First-principles data

[PET-OMat-S (machine-learned potential)] Ti₃Co₂Cu in P4/mmm, #123, -1.5% equibiaxial strain in (001): atomic volume = 13.5 Å³/atom
[Stillinger-Weber (force field)] Cd3HgS3Se in P3m1: c44 = 31.14 GPa, ν_VRH = 0.264, polycrystalline longitudinal elastic wave velocity vl = 4.287 km/s, speed of sound (shear waves, polycrystal) = 2.428 km/s, Debye temperature derived from elastic moduli = 272.8 K
[HSE] MgCd₂S₂Te in P3m1, #156: a-axis length = 4.265 Å, lattice parameter c = 10.55 Å, crystal density = 4.404 g/cm^3, average nearest-neighbor distance ⟨dNN⟩ = 2.581 Å, min. Te–1NN distance = 2.754 Å, maximum first-shell Te–neighbour separation r_max = 2.797 Å
[GGA-PBEsol] V₃Si in P4/mmm, #123: atomic volume = 12.8 Å³/atom; vs experiment: V3Si (Pm-3n): volume 13.24 Å³/atom (diffraction)
[WC] zeta′-Au₅Sn, uniaxial strain ∥ [0001]: -0.75%: N(E) within ~0.2 eV of EF = 0.291 states/eV per atom
[HSE] ordered In₀.₇₅Ga₀.₂₅As₀.₅Sb₀.₅ in Cm, #8: atomic volume = 30.1 Å³/atom
[GGA-PBEsol] Cu₂ZnPbO₄ in C2/m, #12: Debye temperature derived from elastic moduli = 293.7 K
[HSE] Sr₂BeN₂ in I4/mmm, #139: calculated smallest direct gap = 1.825 eV
[PBEsol+SOC] Mg₂Rh₃In in Cmmm, #65: N(E) within ~0.2 eV of EF = 0.418 states/eV per atom
[r2SCAN+D3(BJ)] H in Pa3̄, #205, under an applied pressure of 3 GPa (remark: doubtful: two programs disagree under rVV10): atomic volume = 6.8 Å³/atom
[HSE12s] beta1-Ni₃Si, strained +2.25% in shear between [110] and [001]: softest optical mode frequency at q = 0 (negative if unstable) = 190.7 cm-1
[GGA-PBEsol] Sr4TeSe3 in R-3m: calculated smallest direct gap = 2.191 eV
[DD-RSH-CAM+SOC] LuAlO3 in P21/m: calculated energy gap = 7.47 eV
[HSE] GaAl₆N₃P₄ in R3m, #160: calculated energy gap = 0.22 eV
[LAK] YCuTl₅ in P4/mmm, #123 (remark: doubtful: it includes the strain energy of another functional's geometry): heat of formation = 0.15 eV atom⁻¹
[r²SCAN] ordered Al₀.₅Ga₀.₅AsO₄ in I4̄m2, #119: atomic volume = 10.1 Å³/atom
[GGA-PBEsol] AuGeTaO₅ in C2/c, #15, with the lattice vectors of AgGeTaO₅ (remark: doubtful): average ε∞ = 5.702, directionally averaged long-wavelength refractive index = 2.388
[LC-ωPBE] In₆NP₂As₃ in P3m1, #156, -2% equibiaxial strain in (0001): calculated smallest direct gap = 3.771 eV, E(ε) − E(0) = 10.15 meV atom⁻¹, direction-averaged in-plane stress σip (positive for tension) = -3.499 GPa
[r²SCAN] Mo₃N in R3̄c, #167: crystal density = 9.540 g/cm^3, average nearest-neighbor distance ⟨dNN⟩ = 2.073 Å, a-axis length = 5.070 Å, lattice parameter c = 14.16 Å, mean distance between the molybdenum site and the 2 closest atoms = 2.073 Å
[PET-OMat-S (machine-learned potential)] Ga₂Al₂BP₅ in R3m, #160: softest optical mode frequency at q = 0 (negative if unstable) = 58.74 cm-1, average κL at 300 K = 15.31 W/mK, phonon thermal conductivity perpendicular to the c-axis at 300 K = 16.25 W/mK, isotopically pure lattice thermal conductivity κ_pure at 300 K, averaged over x, y and z = 15.48 W/mK
[rSCAN] rock-salt ZrP: N(E) within ~0.2 eV of EF = 0.455 states/eV per atom, mean magnitude of the group velocity on the Fermi surface = 8.048 10⁵ m/s
[GGA-PBEsol] RbLi₂Sb in Amm2, #38: heat of formation = -0.53 eV atom⁻¹
[r²SCAN] Sn₃Se₂Te in P2₁/m, #11: calculated energy gap = 0.00 eV
[HISS] CaSn₂ in P3̄m1, #164, uniaxial strain ∥ [112̄0]: +3%: atomic volume = 30.7 Å³/atom